Computed values

We ran PET-MAD-S 1.6 (machine-learned potential) on TiCoSi (P$\bar{6}$2m) and found that its lowest zone-center optical phonon frequency (negative if imaginary) is 80.74 cm⁻¹.
When alpha-silver gallate (strained +3% in shear between [11$\bar{2}$0] and [0001]) is calculated with PET-OMAD-S+D3(BJ) (machine-learned potential) (remark: without LO-TO splitting), the highest-frequency Γ mode without LO–TO splitting is 658 cm⁻¹. Experiment gives unstrained AgGaO2 (3-layer polytype, R-3m) a highest zone-centre phonon of 674 cm⁻¹ (powder, Raman).
When Ba$_{4}$Ge$_{3}$O$_{10}$ (I4/mmm) (under uniaxial strain of +0.75% in the [110] direction) is calculated with DFT-r2SCAN (remark: without LO-TO splitting), the highest-frequency Γ mode without LO–TO splitting is 606 cm⁻¹.
We ran DFT-HSE06 on Ga$_{2}$SeTe$_{2}$ (Cc) and found that its calculated lowest direct bandgap is 2.034 eV. Experimentally, Ga2SeTe2 (defect zincblende, vacancies without long-range order, F-43m) has a band gap of 1.27 eV (optical transmission and reflectance).